Simulation summary

Sc$_{2}$S$_{3}$ [P$\bar{3}$m1] was studied in GW (G0W0 from r2SCAN), where its computed band gap equals 3.07 eV. Experimentally, Sc2S3 (Fddd) has a band gap of 2.53 eV (powder, diffuse reflection spectroscopy).
Within PBEsol+DMFT, Al-site Ge in RuFeAl$_{2}$ [Fm$\bar{3}$m] (1 in 16) (remark: doubtful: the result may owe much to the strain of another method's geometry) is found to have a largest lasting moment of a d shell in the paramagnet of 1.586 μB and a largest instantaneous moment of a d shell of 2.135 μB.
Within OFR2, a neutral Co-on-Al antisite defect (Co_Al) (next to 6 Al, 4 Cu and 1 Rh) in RhCoCu2Al6 [P3m1, no. 156] (vs. pure elements, 30 atoms/cell) (remark: doubtful: it includes the strain energy of another functional's geometry) is found to have a defect formation energy of 1.15 eV.
Within DFT-PBEsol, Ga5Sb3Se3 [Pmm2] is found to have an elastic Debye temperature of 207.3 K.
Within r2SCAN+rVV10, TiAl$_{2}$ [Cmmm] is found to have a density of states within about 0.4 eV of the Fermi level of 0.445 states/eV per atom.
ordered Ba$_{1.5}$Sr$_{0.5}$HfSe$_{4}$ [Pm] was studied in hybrid DFT (HSE06), where its mean distance from Ba to its 6 nearest neighbours equals 3.357 Å and its mean distance from Sr to its 6 nearest neighbours equals 3.268 Å.
Within DFT (r2SCAN), the (101) surface of Rb2TeO2F4 [I4/m] (5.1 Å film) is found to have a surface energy of 0.13 J/m2.
HfNi$_{2}$Si$_{2}$ [I4/mmm] was studied in DFT (r2SCAN), where its density of states within about 0.4 eV of the Fermi level equals 0.526 states/eV per atom.
SnGeO$_{3}$ [R$\bar{3}$] was studied in HISS (remark: doubtful: differences from other cells or methods may come from unequal k-meshes, smearings or other settings), where its mean electron mass equals 0.88 m_e.
Within DFT (r2SCAN), a neutral Sr vacancy in SrCa$_{2}$WN$_{4}$ [Pmn2$_{1}$] (32-atom cell) is found to have a mean outward shift of the defect site's first shell of neighbours of 0.117 Å and a largest shift of a host atom of 0.266 Å.
FeCo$_{2}$Ni [P4mm] was studied in HISS, where its density of states within about 0.2 eV of the Fermi level equals 0.302 states/eV per atom, its spin polarisation near the Fermi level equals -38.94 % and its largest spin moment on one atom equals 3.189 μB.
A (110)-oriented surface of CoAu$_{5}$ [P4/mmm] (8.1 Å film) was studied in PBEsol+DMFT, where its largest lasting moment of a d shell in the paramagnet equals 1.857 μB and its largest instantaneous moment of a d shell equals 1.954 μB.
Within hybrid DFT (HSE06), a (11$\bar{2}$0)-oriented surface of SrMg$_{2}$As$_{2}$ [P$\bar{3}$m1] (13.2 Å film) is found to have a computed band gap of 1.92 eV.
Pd5AuAs [P4/mmm] was studied in DFT (r2SCAN), where its density of states within about 0.4 eV of the Fermi level equals 0.490 states/eV per atom.
Within PBEsol+DMFT, a neutral Mg vacancy in MgCoB [P4/nmm] (24-atom cell) is found to have a largest lasting moment of a d shell in the paramagnet of 0.088 μB and a largest instantaneous moment of a d shell of 1.383 μB.
Within DFT (r2SCAN), Zn-site Ta in B4 ZnO (1 in 18) is found to have a computed widest gap near the Fermi level of 1.140 eV and a computed gap between filled and empty levels of 0.000 eV. In experiments on undoped ZnO (P63mc), the band gap is 3.3 eV (298 K).
Within hybrid DFT (HSE06), Ga-site Ag in L12 Fe$_{3}$Ga (1 in 8) is found to have a density of states within about 0.4 eV of the Fermi level of 0.467 states/eV per atom, a spin polarisation near the Fermi level of -43.51 %, a net spin moment of the cell of 69.77 μB and a largest spin moment on one atom of 3.133 μB.
Within r2SCAN+rVV10, Au substituting for Pt in L12 Pt3In [Pm-3m] (1 in 24) (remark: doubtful: it includes the strain energy of another functional's geometry) is found to have a substitution energy of 0.32 eV.
Within hybrid DFT (HSE06), Zr-site Ti (site 1 of 2) in Zr$_{3}$Ir$_{2}$NiZnAl$_{2}$ [Cm] (1 in 9) is found to have a density of states within about 0.4 eV of the Fermi level of 0.448 states/eV per atom.
Within HSE03, a (110)-oriented surface of SrLa$_{2}$Ag [P4mm] (5.3 Å film) (remark: doubtful: it includes the strain energy of another functional's geometry) is found to have a surface energy of 0.54 J/m2.
Within hybrid DFT (HSE06), TiAuZnGa [P$\bar{1}$] is found to have a density of states within about 0.4 eV of the Fermi level of 0.447 states/eV per atom.
Within SevenNet-0 (machine-learned potential), a neutral Cu vacancy (site 5 of 5) in LaCu$_{10}$In [Pmmm] (24-atom cell, from the pure elements) is found to have a defect formation energy of 0.87 eV.
Within DFT-PBEsol, a (100)-oriented surface of TaCoNi [I4mm] (4.7 Å film) is found to have a spin polarisation near the Fermi level of -34.94 % and a largest spin moment on one atom of 1.089 μB.
A neutral Ni self-interstitial in SrMg$_{11}$Ni [P$\bar{1}$] (26-atom cell) was studied in HSEsol, where its density of states within about 0.4 eV of the Fermi level equals 0.401 states/eV per atom.